{"formula": "NaBiSn2O6", "sg": "R3", "case": "gallium substitutional on tin (site 2 of 2), substitution level 1/6", "xc": "PBEsol", "a-axis length [Å]": 5.605, "unit-cell parameter c [Å]": 14.07, "doped-site bond distance d_avg, averaged over the 6 nearest neighbours [Å]": 2.043, "atomic volume change ΔΩ/Ω_0 [%]": -1.945}
{"formula": "ordered PtGe0.5Si0.5", "sg": "Pmn21", "case": "(100) slab, 3.6 Å thick film", "xc": "SevenNet-0 (machine-learned potential)", "surface energy [J/m²]": 0.97}
{"formula": "4H-PbI2", "xc": "PBE+D3(BJ)", "a-axis length [Å]": 4.555, "unit-cell parameter c [Å]": 14.01, "ρ_calc [g cm⁻³]": 6.081, "mean NN distance [Å]": 3.240, "mean interlayer spacing ⟨d⟩ [Å]": 7.007, "observed": "a = 4.56, c = 13.96 Å (4H); PbI2 (2H, P-3m1): density = 6.16 g/cm³"}
{"formula": "BaCO3", "sg": "Pnma", "case": "(001) slab, 13.3 Å thick film", "xc": "LDA", "EA [eV]": 0.74}
{"formula": "WMo3N4", "sg": "P-6m2", "case": "(11-20) surface, 4.3 Å film", "xc": "MACE-MPA-0 (machine-learned potential)", "surface energy [J/m²]": 2.06}
{"formula": "W", "sg": "Im-3m", "case": "(111) surface, 4.6 Å film", "xc": "PBE", "remark": "doubtful", "D(E) averaged from about 0.2 eV below to about 0.2 eV above E_F [states/eV per atom]": 0.583}
{"formula": "Si5C3", "sg": "P-43m", "xc": "PBEsol", "ρ_calc [g cm⁻³]": 2.935, "mean NN distance [Å]": 1.986, "a-axis length [Å]": 4.639, "average distance d_avg from C to the 4 nearest atoms [Å]": 1.958}
{"formula": "ordered Hg0.5Zn0.5Te", "sg": "R3m", "case": "aluminum substitutional on zinc, substitution level 1/7", "xc": "r2SCAN+D4", "ΔE_sub [eV]": 1.00}
{"formula": "rock-salt HfN", "sg": "Fm-3m", "case": "neutral Hf vacancy, 32-atom cell", "xc": "PBEsol", "average nearest-neighbor outward relaxation at the defect site [Å]": 0.047, "largest displacement magnitude among host-lattice atoms [Å]": 0.051}
{"formula": "vulcanite CuTe", "xc": "r2SCAN+D3(BJ)-ATM", "D(E) averaged from about 0.4 eV below to about 0.4 eV above E_F [states/eV per atom]": 0.376}
{"formula": "monoclinic Li2CO3", "case": "(001) slab, 5.8 Å thick film", "xc": "PBE0@PBE", "calculated band-gap energy [eV]": 7.37, "observed": "bulk Li2CO3 (C2/c): optical gap = 7.5 eV (roughly, between 7.1 and 7.6 eV by the onset's assumed shape, at 295 K, by reflection electron energy loss spectroscopy)"}
{"formula": "HgZn7Se8", "sg": "Pm", "xc": "SevenNet-l3i5 (machine-learned potential)", "arithmetic mean of the Voigt and Reuss shear moduli [GPa]": 19.32, "modulus of elasticity (Hill average) [GPa]": 51.79, "maximum zone-centre vibrational frequency of the computational cell [cm-1]": 208.6}
{"formula": "RbO", "sg": "Immm", "case": "(100) surface, 10.4 Å film", "xc": "SevenNet-l3i5 (machine-learned potential)", "surface energy [J/m²]": 0.37}
{"formula": "CaFCl", "sg": "P3m1", "case": "2D form, 1 monolayer", "xc": "LDA", "electron effective mass m* [m_e]": 0.78}
{"formula": "2H-WTe2", "case": "2D form, layer count 3", "xc": "rVV10", "remark": "doubtful", "electron effective mass m* [m_e]": 0.48}
{"formula": "rhombohedral In2O3", "case": "(10-11) slab, 9.2 Å thick film", "xc": "PET-OMat-S+D3(BJ) (machine-learned potential)", "surface energy [J/m²]": 1.69}